| Crystal | Symmetry | Case | Method | Result | experiment |
|---|---|---|---|---|---|
| GaLuTe₃ | Cmc2₁, orthorhombic | - | HSE06+D3(BJ) | calculated energy band gap 0.94 eV | - |
| VAlNaO₄ | I4̄, tetragonal | - | MACE-MPA-0 (machine-learned potential) | isotropic shear modulus μ (Hill approximation) 20.43 GPa; Young's modulus (Voigt–Reuss–Hill average) 53.07 GPa; stiffness matrix element C11 71.36 GPa; stiffness matrix element C12 26.24 GPa; stiffness matrix element C13 35.15 GPa; stiffness matrix element C33 60.28 GPa | - |
| IrRu | Pmma, orthorhombic | - | r²SCAN+rVV10 | cell volume per atom 13.8 Å3/atom | - |
| GaAl₂InBAs₅ | Cm, monoclinic | - | r2SCAN | hole eff. mass (directional harmonic avg.) 0.192 m_0; max. Γ phonon freq. (computed cell) 585.8 cm-1; ΔE_mix vs. Imm2 InAl₂B₂As₅ and Imm2 InAl₂Ga₂As₅ 16.24 meV per atom | - |
| Sn₃NiLa₂ | Pmm2, orthorhombic | with the lattice vectors of La₂NiGe₃ | PBEsol | N(E) within ~0.2 eV of E_F 0.482 states/eV per atom; directionally averaged bare plasma frequency 2.579 eV; orientation-averaged ρλ product 32.16 10⁻¹⁶ Ω m² | - |
| trigonal BaSi₂ | - | at p = 2 GPa | PBEsol | cell volume per atom 23.6 Å3/atom | BaSi2 (P-3m1) at ambient pressure: volume 25.20 Å³/atom (diffraction) |
| rhombohedral Al₄C₃ | - | uniaxial strain ε = -1.2% along [112̄0] | r2SCAN | cell volume per atom 11.3 Å3/atom | unstrained Al4C3 (R-3m): volume 11.42 Å³/atom (diffraction) |
| macedonite (TiPbO₃) | - | uniaxial strain ε = +2% along [100] | evGW0@r²SCAN | calculated E_g^dir 3.928 eV | - |
| Cs2KYNb2O8 | P3m1 | - | r2SCAN | static dielectric constant ε_0 10.8 | - |
| ordered In₀.₆Ga₀.₄Sb | I4̄m2, tetragonal | - | r2SCAN | cell volume per atom 32.6 Å3/atom | - |
| PbAuTeF | P4/nmm, tetragonal | at p = 6 GPa | HSE12s | calculated energy band gap 0.87 eV | - |
| YFClI | R3m, rhombohedral | - | r²SCAN+D3(BJ) | stiffness matrix element C33 25.72 GPa; stiffness matrix element C44 6.23 GPa; ν_H 0.286 | - |